DFT results

BLYP predicts that MnFePtGa (F-43m) has a mean atomic volume of 14.1 A^3/atom.
HSE06 gives Ga2AlB2Sb5 (R3m) a mean atomic volume of 24.4 A^3/atom.
PET-MAD-S 1.6 (machine-learned potential) gives TiNbMoCu (F-43m) (-0.5% biaxial strain in the (001) plane) a mean atomic volume of 15.3 A^3/atom.
SevenNet-l3i5 (machine-learned potential) predicts that BaSbAs (P3m1) (remark: doubtful) has a mean atomic volume of 33.5 A^3/atom.
r2SCAN+SOC predicts that wolframite-type InVO4 has a mean atomic volume of 11.0 A^3/atom. Experiment gives InVO4 (Cmcm) a volume of 13.53 Å³/atom (diffraction).
r2SCAN+rVV10 predicts that GaSiIO6 (P312) has a mean atomic volume of 9.9 A^3/atom.
HISS predicts that Ba3CaZn4Ge4 (C2/m) has a mean atomic volume of 26.3 A^3/atom.
CHGNet 0.3.0+D3(BJ) (machine-learned potential) gives As2SSe2 (R-3m) a mean atomic volume of 21.5 A^3/atom.